Simulation summary

Q: What does r2SCAN+D3 give for montebrasite (LiAlPO5H)?
A: The formation energy is -2.59 eV per atom.

Task: estimate the BEEF-vdW, with its ensemble's spread result for Li2WO4 (R-3).
Answer: formation energy -2.35 eV per atom
In the lab, it shows a formation enthalpy of -1603.7 kJ/mol (hexagonal, 298 K).

Q: What does HSE06 give for orthorhombic Ag2NbS8P2 (Pnma)?
A: The formation energy is -0.48 eV per atom.

Task: estimate the optB88-vdW result for orthorhombic Ga2Na2GeS6 (Fdd2).
Answer: formation energy -0.88 eV per atom

Task: estimate the LDA result for L10 HgPt.
Answer: formation energy -0.05 eV per atom

Task: estimate the r2SCAN+rVV10, corrected for spin-orbit coupling result for schafarzikite (FeSb2O4).
Answer: formation energy -1.41 eV per atom

Task: estimate the MS2 result for α-Cd3As2 (I41/acd).
Answer: formation energy -0.05 eV per atom
As measured, it has a formation enthalpy of -41.84 kJ/mol (tetragonal, 298 K).

Q: What does LAK give for orthorhombic Sb2S3?
A: The formation energy is -0.29 eV per atom.
In experiments on it, the formation enthalpy is -151.4 kJ/mol (stibnite, 298.15 K).

Task: estimate the BLYP result for antifluorite Li2S (Fm-3m).
Answer: formation energy -1.50 eV per atom
In the lab, it shows a formation enthalpy of -446.6 kJ/mol (298 K).

Q: What does rVV10 give for B19 PdTi (Pmma)?
A: The formation energy is -0.51 eV per atom.

Task: estimate the r2SCAN result for β-HfB2O5.
Answer: formation energy -3.04 eV per atom

Task: estimate the LAK result for monoclinic Ti3O7H2 (C2/m).
Answer: formation energy -2.71 eV per atom

Task: estimate the rVV10 result for Heusler SnTiRu2.
Answer: formation energy -0.52 eV per atom

Task: estimate the r2SCAN+D3 result for monoclinic BiBa6B3S12 (P21/c).
Answer: formation energy -1.67 eV per atom

Q: What does r2SCAN+rVV10 give for D019 Al3Y?
A: The formation energy is -0.47 eV per atom.
When it is measured, the formation enthalpy is -185.6 kJ/mol, or -0.4809 eV/atom (Calvet calorimetry).

Task: estimate the r2SCAN result for Cu2MgSiS4 (Pmn21).
Answer: formation energy -0.85 eV per atom

Q: What does HSE06 give for SnHf2C MAX phase?
A: The formation energy is -0.84 eV per atom.

Task: estimate the PBEsol result for antifluorite K2O.
Answer: formation energy -1.06 eV per atom
Experimentally, it has a formation enthalpy of -361.5 kJ/mol (298 K).

Task: estimate the B3LYP result for rhombohedral CsGeI3 (remark: it relaxed far from the starting structure).
Answer: formation energy -0.95 eV per atom

Q: What does HSEsol give for rhombohedral CsIO3 (R3m)?
A: The formation energy is -0.94 eV per atom.
Experiment gives CsIO3 (phase not stated) a formation enthalpy of -526.3 kJ/mol, or -1.091 eV/atom (298 K).

Task: estimate the revPBE result for monoclinic CuO (C2/c).
Answer: formation energy -0.46 eV per atom
Experiment gives CuO (C2/c) a formation enthalpy of -157.3 kJ/mol (tenorite, 298 K).

Q: What does r2SCAN0 give for orthorhombic PbB4O7 (Pmn21)?
A: The formation energy is -2.47 eV per atom.
Experiment gives it a formation enthalpy of -2858 kJ/mol (298 K).

Task: estimate the r2SCAN0 result for alpha-Al2O3 (R-3c).
Answer: formation energy -3.39 eV per atom
Experiment gives Al2O3 (R-3c) a formation enthalpy of -1675.7 kJ/mol (corundum, single crystal, 298.15 K, combustion calorimetry).

Task: estimate the vdW-DF2 result for A15 V3Ga (Pm-3n).
Answer: formation energy -0.05 eV per atom